GW (G₀W₀@r2SCAN) predicts that InAl2GaAs2Sb2 (Pm) (ε_biax = +0.75% in the (010) plane) has a calculated band-gap energy of 0.8 eV.
Measurements on LaGaOS2 (Pbcm) find a band gap of 3.0 eV (diffuse reflectance). BEEF-vdW predicts that LaGaOS2 (Pbcm) has a calculated band-gap energy of 1.9 eV.
HSE06 hybrid DFT gives Co4Rh intermetallic (I4/m) (ε_biax = +1% in the (001) plane) a calculated band-gap energy of 0.0 eV.
r2SCAN+D3(BJ)-ATM gives KCl2 (I4/mmm) a calculated band-gap energy of 2.8 eV.
HISS+SOC predicts that BaAu2O4 (barium gold oxide) (I41/a) has a calculated band-gap energy of 4.0 eV.
HSE06 hybrid DFT predicts that V2Rh2ZnIn intermetallic (P4mm) has a calculated band-gap energy of 0.0 eV.
DFT (PBEsol) predicts that HgMg3STe3 (C2) (on the lattice of HgMn3STe3) has a calculated band-gap energy of 0.7 eV.
Measurements on unstrained ZnSnSb2 (chalcopyrite, I-42d) find a band gap of 0.4 eV. r2SCAN meta-GGA gives zinc tin antimonide (I-42d) (biaxially strained by +3.6% in the (001) plane, cell otherwise fixed) a calculated band-gap energy of 0.0 eV.
r2SCAN meta-GGA gives Si7Ge9 (P3m1) (+2.4% uniaxial strain parallel to [0001]) a calculated band-gap energy of 0.3 eV.
HSE06 hybrid DFT predicts that WPd3 (I4/mmm) (at 2.5 GPa) has a calculated band-gap energy of 0.0 eV.
HSE12 gives LaCuS2 (R-3m) a calculated band-gap energy of 3.7 eV.
PBEsol+D3(BJ) gives Cs2LaBiS4 (cesium lanthanum bismuth sulfide) (P2/m) (using the Rb2LaBiS4 cell parameters) a calculated band-gap energy of 1.7 eV.